Simulation summary

When Cu2MgSiS4 in I-42m is calculated with r²SCAN+rVV10, the atomic volume is 18.4 Å^3/atom. In experiments on Cu2MgSiS4 (Pmn21), the volume is 18.83 Å³/atom (293 K, diffraction).

We ran Boltzmann equation in PET-OMat, on a structure that the potential relaxed and DFT didn't on PdIr2F9 in P321 (temperature: 300) and found that its average fractional linewidth Γ/ω at room temperature from the phonon BTE with an ML potential is 5.06 %, its κC/(κP + κC) at room temperature (phonon BTE, ML potential) is 13.94 %, its 4-phonon scattering normalised by total scattering for heat-transporting modes at room temperature (phonon Boltzmann equation, MLFF) is 15.6 % and its cutoff MFP giving half of the total lattice thermal conductivity at room temperature by the BTE with a machine-learned force field is 19.7 nm.